{"formula": "ordered PbS0.5Se0.5", "sg": "R-3m", "case": "(11-20) slab, t_film = 4.2 Å", "xc": "HSE06 hybrid DFT", "calculated smallest valence-to-conduction band gap at the same k-point [eV]": 2.493, "measured": "bulk PbS0.5Se0.5 (alloy, Fm-3m): band gap = 0.33 eV (300 K)"}